DFT results

In experiments on CuFeO2 (R-3m), the density is 5.503 g/cm³ (delafossite, calculated from lattice constants, X-ray cell). We ran r²SCAN on delafossite CuFeO2 [R-3m] and found that its mass per unit volume is 5.55 g cm⁻³, its E_compound − E_competing phases is 30 meV atom⁻¹ and its cohesive energy Ec is 4.78 eV/atom.

When CsCr2F5 [Cmmm] is calculated with r2SCAN+U, the formation energy is -2.79 eV/atom.

In the lab, SrS (Fm-3m) shows a density of 3.643 g/cm³ and a cohesive energy of 213.7 kcal/mol (rock salt). When rock-salt strontium sulphide is calculated with r2SCAN+rVV10, the mass per unit volume is 3.65 g cm⁻³ and the cohesive energy Ec is 5.00 eV/atom.

When YRu3B2 [P6/mmm] is calculated with r²SCAN, the net magnetic moment μ is 0.00 μB per atom.

We ran r²SCAN on ThCo2Sn [Fm-3m] and found that its calculated E_gap is 0.00 eV.

When Na3P11 [#60] is calculated with HSE06, the calculated smallest valence-to-conduction band separation at the same k-point is 2.65 eV, the mass per unit volume is 2.07 g cm⁻³ and the E_compound − E_competing phases is -5 meV atom⁻¹.

When CuMn2F6 [#136] is calculated with r2SCAN+U (remark: the magnetic order is undecided), the highest magnetic moment on any atom is 4.20 Bohr magnetons, the net magnetization is 0.92 T and the ferromagnetic stabilization energy relative to the lowest competing magnetic order is -37.8 meV per magnetic atom.

We ran r²SCAN on BeSiO3 [#57] and found that its formation energy is -2.99 eV/atom.

When Sr2MnInO5 [#46] is calculated with r2SCAN+U, the current spin polarization along the optimal direction is 0.0 %, the maximal altermagnetic spin-splitting energy is 0.00 eV, the avg. altermagnetic splitting ΔE_avg is 0.000 eV and the energy by which the lowest altermagnetic ordering is favored over its best non-AM competitor is -69.6 meV per magnetic atom.

Measurements on Pr2O3 (P321) find a volume of 15.40 Å³/atom (diffraction). We ran r²SCAN on praseodymium sesquioxide [#15] and found that its average volume per atom is 16.6 Å3/atom.

We ran r2SCAN+U on Fe2Mo3O8 [R3m] and found that its net magnetic moment μ is 0.00 μB per atom.

When Ba3In2P4 [#15] is calculated with r²SCAN, the net magnetic moment μ is 0.00 μB per atom.

When Mn6Si5 [#72] is calculated with r²SCAN, the mass per unit volume is 5.76 g cm⁻³, the E_compound − E_competing phases is 8 meV atom⁻¹, the cohesive energy Ec is 4.22 eV/atom and the D(EF) is 0.31 per eV per atom.

When HoAsSe [#62] is calculated with r²SCAN, the average volume per atom is 22.0 Å3/atom.

We ran a learned potential, quasi-harmonic to first order, on a structure that the potential relaxed and DFT didn't on Ba4Mo13O14N7 [#123] and found that its αc (300 K, MLIP) is 7.0 ppm/K.

When AgFe3O6 [#162] is calculated with r2SCAN+U, the formation energy is -1.11 eV/atom.